First-principles data

crystal & space group & case & functional & remark & result & experimental value \\
\hline
Sr$_{2}$FeNiO$_{6}$ & #123 & - & DFT-PBE & doubtful & near-E$_{F}$ spin polarization -40.91 % & - \\
CaZn$_{5}$ & #191 & same cell size and shape as CaPt$_{5}$ & DFT (LDA) & - & calculated VBM–CBM gap 0.0 eV & - \\
BaSrZrSnO6 & F-43m & - & DFT-PBEsol & - & calculated min. direct gap 4.217 eV & - \\
WTaTe$_{4}$ & - & atomically thin sheet & DFT (LDA) & - & density of states within about 0.2 eV of the Fermi energy 0.261 states/eV per atom & - \\
CrCl3 & - & sheet & SCAN & - & electron affinity χ 4.5 eV & - \\
ordered Mg$_{0.5}$Zn$_{0.5}$Se & #65 & - & DFT-PBE & - & crystallographic density D$_{x}$ 3.881 g/cm3; average distance from each atom to its closest neighbor 2.509 Å; a 9.963 Å; unit cell dimension b 10.21 Å; lattice parameter c 4.167 Å; average distance from the Se site to its 4 nearest neighbors 2.543 Å & - \\
beta-cobalt & - & - & DFT-PBEsol & - & average distance from each atom to its closest neighbor 2.450 Å; a 3.464 Å; average distance from the Co site to its 12 nearest neighbors 2.450 Å & a = 3.54 Å (fcc, 300 K) \\
HgSnAsBi & #160 & - & optB88-vdW & - & mean atomic volume 35 Å³ per atom & - \\
ScBi$_{2}$AlO$_{6}$ & #44 & - & DFT-PBE & - & crystallographic density D$_{x}$ 7.407 g/cm3; average distance from each atom to its closest neighbor 2.055 Å; a 3.255 Å; unit cell dimension b 11.60 Å; lattice parameter c 6.958 Å; average distance from the Bi site to its 4 nearest neighbors 2.312 Å & - \\
GeSi2N4 & Pm & +1% uniaxial strain along [010] & PET-OMAD-S (machine-learned potential) & - & mean atomic volume 11 Å³ per atom & - \\
TiPtSe$_{4}$ & - & atomically thin sheet & DFT-PBE & - & WF 5.1 eV & - \\
In$_{2}$GaSbAs$_{2}$ & #44 & - & WC & - & formation energy from the elements -0.2 eV per atom & - \\
Cr$_{2}$CdBi & #69 & - & DFT-PBE & - & formation energy from the elements 0.5 eV per atom & - \\
Ba2ZrSnO6 & Fm-3m & -1.5% uniaxial strain along [111] & RPBE & - & conduction-band effective mass 0.45 m₀ & - \\
2H-indium arsenide & - & - & r²SCAN+D4 & - & calculated VBM–CBM gap 0.2 eV & InAs (wurtzite, P63mc): band gap = 0.48 eV (nanostructure, 10 K, polarized photocurrent spectroscopy) \\
ordered W$_{0.5}$Mo$_{0.5}$SeTe & #8 & +1.2% axial strain in the [010] direction & DFT (LDA) & - & directionally averaged hole effective mass (harmonic mean) 1.244 m₀ & - \\